First-principles data

Task: estimate the r2SCAN+U result for Ni3Li2F12 in R-3, no. 148 (remark: the magnetic order is undecided).
Answer: total magnetic moment per atom 0.12 μ_B/atom

Q: What does an optimally tuned hybrid (PBE-based) give for MgBa2F6 in I4/mmm, no. 139?
A: The optimally tuned αSR is 40.4 % and the quadratic spread of the Wannier function used to tune the functional is 0.97 Å².

Task: estimate the r2SCAN+rVV10 fit to orders, mean field result for rutile manganous fluoride in P42/mnm, no. 136.
Answer: T_N^MF (total-energy mapping) 134 K

Q: What does r2SCAN+rVV10 give for KCoS2 in C2/c?
A: The volume is 23.0 Å3/atom.

Task: estimate the r2SCAN+D3 result for lanthanum oxide iodide (LaOI) in P4/nmm, no. 129.
Answer: calculated energy gap 3.76 eV
In experiments on it, the band gap is 4.82 eV (powder, diffuse reflectance).

Task: estimate the r2SCAN+rVV10 result for TaLiN2 in I41/amd, no. 141.
Answer: mass density 9.00 g/cm^3, energy above the lowest-energy combination of other phases -90 meV atom⁻¹ and E_coh 6.21 eV/atom

Q: What does r2SCAN+U give for Ni7Cr2O10 in C2/m?
A: The total magnetic moment per atom is 0.00 μ_B/atom.

Q: What does GGA-PBE give for BeNi3B2 in C2/m, no. 12?
A: The ΔEf is -0.31 eV/atom.